DFT results

SevenNet-0 (machine-learned potential) gives HfZrNb6N8 [Fmmm] a volume of 11 Å³/atom.
rVV10 predicts that C10H14O4Pt [P-1] (remark: doubtful) has a mean electron mass of 2.80 m_e.
r2SCAN meta-GGA predicts that Co7Ge [Pmm2] has a net moment of 1.5 μB/atom.
PBEsol+D3 gives InSnBi [I4mm] a density of states within about 0.2 eV of the Fermi level of 0.541 states/eV per atom and a mean Fermi velocity of 10.24 10⁵ m/s.
Experimentally, NbCo2Al (Fm-3m) has an ordered moment of 0.67 μB (for Co). r2SCAN meta-GGA gives L21 NbCo2Al a density of states within about 0.2 eV of the Fermi level of 0.212 states/eV per atom, a mean Fermi velocity of 4.637 10⁵ m/s, a spin polarisation near the Fermi level of 99.98 % and a largest spin moment on one atom of 1.189 μB.
DFT (PBEsol) predicts that AuInGeSe2S2 [C2] (-1.6% [100] uniaxial strain) has a volume of 24 Å³/atom.
PBEsol+SOC gives Fe7Co3PdNi3 [P4mm] a calculated band gap of 0.0 eV.
In experiments on La2CoO4 (Cmce), a = 5.488, b = 12.548, c = 5.49 Å (diffraction, on the paper's own axes). DFT (PBEsol) gives La2CoO4 [Cmce] a density of 7.367 g/cm³, a mean distance to the nearest neighbour of 2.129 Å, a lattice constant a of 5.299 Å, a lattice constant b of 12.67 Å, a lattice constant c of 5.383 Å and a mean distance from the Co site to its 4 nearest neighbours of 1.894 Å.
HSE06 hybrid DFT predicts that In8AlGaP6Sb4 [C2] (sheared by +1.5% between the [100] and [010] axes) has a calculated band gap of 0.6 eV.
HSE06 hybrid DFT predicts that PbCd4S3Te2 [I4/mmm] has a calculated band gap of 0.0 eV.
optPBE-vdW predicts that BaHfNb2O8 [P-3m1] has a volume of 18 Å³/atom.
DFT (PBEsol) predicts that FeSi-type chromium monogermanide has a density of states within about 0.2 eV of the Fermi level of 0.977 states/eV per atom, a spin polarisation near the Fermi level of 28.12 % and a largest spin moment on one atom of 0.741 μB.